First-principles data

crystal  space group  case  method  remark  result  experiment
SrPbSn2O6  I-42m  -1.5% uniaxial strain along [110]  SevenNet-0 (machine-learned potential)  -  energy relative to the unstrained structure 1.839 meV/atom; applied uniaxial stress (σ > 0 for tension) -2.849 GPa  -
trigonal MnCdSeTe  P3m1  -  WC  -  near-Fermi-level density of states (DOS, window half-width ≈ 0.2 eV) 0.235 states/eV per atom; mean Fermi speed 2.964 10⁵ m/s; spin polarization near E_F 1.76 %; maximum site-projected spin moment 4.505 Bohr magnetons  -
hexagonal silica (SiO2)  P6422  (0001) biaxial strain, ε = -0.8%  GGA-PBEsol  -  perpendicular strain ε_⊥ along the (0001) normal 0.956 %  -
orthorhombic Na3BiO4  Cmmm  (001) biaxial strain, ε = -1.6%  GGA-PBEsol  -  energy relative to the unstrained structure 3.310 meV/atom; average in-plane stress (tensile positive) -2.301 GPa  -
rhombohedral B5AlN6  R3  -  TPSS  -  hole effective mass (harmonic mean over directions) 0.757 m_e  -
tetragonal Y2Sc5InN8  P4/mmm  -  r²SCAN  -  conduction-band effective mass 0.28 m_e  -
hexagonal Y2MnFeO6  P-6m2  -  r²SCAN  not the ground state  magnetization M 0.89 Bohr magnetons per atom  -
monoclinic ZnSnO2  Pm  -  rev-vdW-DF2  -  formation energy -1.30 eV per atom  -
Cu2In3Sn  Amm2  -  r²SCAN  -  formation energy 0.09 eV per atom  -
tetragonal Sr2TiNbO6  P4/mmm  (001) biaxial strain, ε = +1.5%  LAK  -  near-Fermi-level density of states (DOS, window half-width ≈ 0.2 eV) 0.212 states/eV per atom  -
tetragonal lithium nitride hydride (Li4NH)  I41/a  -  GGA-PBEsol  -  a 4.811 Å; unit-cell parameter c 9.812 Å; theoretical density 1.251 g/cm^3; mean nearest-neighbor separation 1.926 Å  a = 4.886, c = 9.918 Å (tetragonal low-temperature phase, 298 K, powder XRD)
trigonal Sn4C3Ge  P3m1  -  rVV10  -  cell volume per atom 19.7 Å^3/atom  -
tetragonal KTi2TaO6  P4mm  P = 10 GPa  GGA-PBE  not the ground state  magnetization M 0.15 Bohr magnetons per atom  -
CdCl2  R-3m  +3% shear strain between [1-100] and [0001]  r2SCAN+D3(BJ)  -  lowest Γ-point phonon frequency excluding acoustic modes (imaginary reported as negative) 133.8 cm-1  -
monoclinic CuBiCl4  C2/m  -  B3LYP  -  computed minimum direct band gap 2.007 eV  -
tetragonal BaCaHf2O6  P4/mmm  P = 10 GPa  WC  -  computed minimum direct band gap 3.841 eV  -
tetragonal HfTiVN3  I4mm  -  MACE-MPA-0 (machine-learned potential)  -  shear modulus (VRH average) 122.5 GPa; Hill-averaged Young's modulus 316.6 GPa; C11 454.0 GPa; C12 198.3 GPa; C13 152.4 GPa; C33 389.1 GPa  -
tetragonal NaBr2F  P4/mmm  P = 0.5 GPa  r2SCAN+D4  -  cell volume per atom 22.9 Å^3/atom  -
cubic La4SbP3  Pm-3m  -  PET-MAD-S 1.6 (machine-learned potential)  -  shear modulus (VRH average) 42.77 GPa; Hill-averaged Young's modulus 103.3 GPa; C11 150.0 GPa; C12 13.15 GPa; C44 30.92 GPa; ν (Hill average) 0.207  -
cubic aluminum arsenide  -  (110) biaxial strain, ε = -3%  PET-OMAD-S (machine-learned potential)  -  cell volume per atom 22.0 Å^3/atom  unstrained AlAs (F-43m): volume 22.67 Å³/atom (diffraction)
MoReSe3S  -  atomically thin sheet, -1.2% uniaxial strain along the shortest lattice vector  GGA-PBEsol  -  workfunction 4.30 eV  -
monoclinic TaNb3P4  C2  uniaxial ε_[100] = -1.5%, ε_⊥ = 0  GGA-PBEsol  -  computed E_g 0.00 eV  -
KTaS3  R3m  at 2 GPa  r²SCAN  -  a 6.810 Å; unit-cell parameter c 8.474 Å; theoretical density 4.628 g/cm^3; mean nearest-neighbor separation 2.495 Å; shortest S–neighbor distance in the first coordination shell 2.276 Å; first-shell S bond distance (max.) 2.610 Å  -
rhombohedral AgIn2  R3m  uniaxial ε_[11-20] = +1.5%, ε_⊥ = 0  GGA-PBE  doubtful  energy relative to the unstrained structure 0.689 meV/atom  -